Calculated properties

According to mTASK, BeRb$_4$AsP (space group R3m) (with the lattice vectors of Cs$_4$BeAsP) has a conduction-band effective mass of 0.41 m_e. At the DFT-PBEsol level, ZnHg$_2$Pb$_2$Te$_5$ (space group I$\bar{4}$m2) shows a conduction-band effective mass of 0.40 m_e. According to r²SCAN+D4, C12Cl8N4Se2 (space group C2/m) (remark: doubtful: the gap is so narrow that the bands may be inverted) has a conduction-band effective mass of 8.03 m_e. According to sX-LDA, Rb2ZnSnTe4 (space group I-42m) (-0.5% uniaxial strain along [001]) has a conduction-band effective mass of 0.36 m_e. At the HSE06+D3(BJ) level, C6H14P4O4Te2 (space group P-1) shows a conduction-band effective mass of 0.80 m_e. According to DFT-PBEsol, Mg$_3$STe$_2$ (space group Imm2) has a conduction-band effective mass of 0.20 m_e. According to rVV10, C6Cl4O2 (space group P21/c) (-1.5% biaxial strain in the (001) plane) (remark: doubtful) has a conduction-band effective mass of 3.34 m_e. At the GLLB-SC level, cotunnite HfO$_2$ (under biaxial strain of -3% in the (001) plane) shows a conduction-band effective mass of 0.86 m_e. According to r²SCAN+D3(BJ), C$_2$H$_8$N$_4$O$_3$ (space group P2$_1$/c) (P = 1 GPa) (remark: doubtful) has a conduction-band effective mass of 2.36 m_e. According to optB88-vdW, Ge$_2$H$_4$O$_2$SSe (space group Pc) (P = 4 GPa) has a conduction-band effective mass of 0.64 m_e. According to revTPSS, PdGeS$_2$Se (space group C2/m) (under biaxial strain of +0.75% in the (010) plane) has a conduction-band effective mass of 0.41 m_e. According to SCAN, zincblende CdSe (space group F$\bar{4}$3m) ((110)-plane biaxial strain: +2.4%, cell clamped out of plane) has a conduction-band effective mass of 0.08 m_e. As measured, CdSe (F-43m) has an electron mass of 0.119 m_e (film, doped, 10.5 nm, 4.2 K, cyclotron resonance). At the DFT-PBEsol level, GaNiF$_5$ (space group Immm) (remark: doubtful) shows a conduction-band effective mass of 4.09 m_e. According to DFT-r2SCAN, ordered Zr$_{0.75}$Ti$_{0.25}$O$_2$ (space group P$\bar{4}$3m) (under biaxial strain of +1.2% in the (001) plane) (remark: doubtful: two programs disagree under PBEsol) has a conduction-band effective mass of 2.16 m_e. According to optB86b-vdW, Be$_2$ZnS$_3$ (space group Cc) has a conduction-band effective mass of 0.40 m_e. According to HISS, AgGaS2 (space group P3m1) (+3% uniaxial strain along [11-20]) (remark: doubtful: the cells may differ in a second way, such as a distortion that only some of them made, so their differences needn't come from the stated change) has a conduction-band effective mass of 0.43 m_e.